Computed values

Within DFT (r2SCAN), LaZn10Al2 (Fmmm) is found to have an unscreened free-carrier plasma energy ħω_p of 5.00 eV, a lowest principal unscreened plasma frequency of 4.52 eV, a lowest plasmon frequency of 12.87 eV, a localized surface plasmon resonance quality factor −ε<sub>1</sub>/ε<sub>2</sub> at 633 nm of 0.41, a solar absorptance α<sub>s</sub> (opaque) of 29 % and a fraction of daylight transmitted by a 10-nm-thick film of 9 %.
Within DFT (r2SCAN), BiPtGaO6 (P-31c) is found to have a nearest-neighbour bond length d(Ga–O) of 1.96 Å, a nearest-neighbour bond length d(Pt–O) of 1.99 Å and a nearest-neighbour bond length d(Bi–O) of 2.18 Å.
Within DFT (r2SCAN), RhFe<sub>5</sub> (No. 65) is found to have a Rh local moment of 0.92 μ_B.
V<sub>2</sub>O<sub>3</sub> (vanadium sesquioxide) (No. 2) was studied in hybrid DFT (HSE06), where its calculated E<sub>g</sub>^dir equals 2.58 eV. As measured, V2O3 (monoclinic, antiferromagnetic insulator, C2/c) has a band gap of 0.75 eV (single crystal, optical conductivity).
Within DFT (r2SCAN), La<sub>2</sub>(SeO<sub>4</sub>)<sub>3</sub> (lanthanum selenate) (No. 167) is found to have a formation energy relative to the convex hull of 31 meV per atom, a cohesive energy per atom of 4.62 eV atom⁻¹ and a crystal density of 3.13 g/cc.
Within DFT (r2SCAN), 119Sn Mössbauer spectroscopy of SnZr<sub>4</sub>MgC<sub>2</sub> (No. 187) is found to have an isomer shift (IS) at the Sn site relative to CaSnO<sub>3</sub> or SnO<sub>2</sub> of 2.09 mm/s, a tin quadrupole splitting Δ of 2.70 mm/s, a main component V<sub>zz</sub> of the EFG tensor at Sn of -32.5 ×10²¹ V/m² and an asymmetry parameter of the electric field gradient at Sn of 0.00.
Re<sub>2</sub>LaSi<sub>2</sub> (No. 74) was studied in DFT (r2SCAN), where its main component V<sub>zz</sub> of the EFG tensor at La equals -3.73 ×10²¹ V/m², its asymmetry parameter of the electric field gradient at La equals 0.98, its absolute value of the nuclear quadrupole coupling constant of lanthanum equals 18.6 MHz and its maximum lanthanum nuclear quadrupole resonance (NQR) frequency equals 3.57 MHz.
Within DFT (r2SCAN), RhAsP (P21) is found to have an elastic modulus c<sub>44</sub> of 93.6 GPa, an elastic modulus c<sub>55</sub> of 84.8 GPa, an elastic modulus c<sub>66</sub> of 112 GPa, an elastic modulus c<sub>15</sub> of 16.8 GPa, an elastic modulus c<sub>25</sub> of -16.2 GPa and an elastic modulus c<sub>35</sub> of -38.4 GPa.
Within DFT (r2SCAN), Eu<sub>2</sub>H<sub>2</sub>BrCl (No. 99) is found to have a net magnetization of 1.37 T.
Within DFT (r2SCAN), Mn<sub>2</sub>O<sub>2</sub>CN<sub>2</sub> (No. 12) is found to have a ΔH<sub>f</sub> of -0.9 eV atom⁻¹.
Within DFT (r2SCAN), GaNi<sub>12</sub>Co<sub>3</sub> (No. 123) is found to have a gallium 4p occupation number per atom of 2.6 and a centre of gravity of the occupied Ga 4p states with respect to the Fermi energy of -4.50 eV.
MnMgLi<sub>2</sub>F<sub>6</sub> (No. 146) was studied in r2SCAN+U, where its nearest-neighbour bond length d(Li–F) equals 1.91 Å, its nearest-neighbour bond length d(Mg–F) equals 1.97 Å and its nearest-neighbour bond length d(Mn–F) equals 2.08 Å.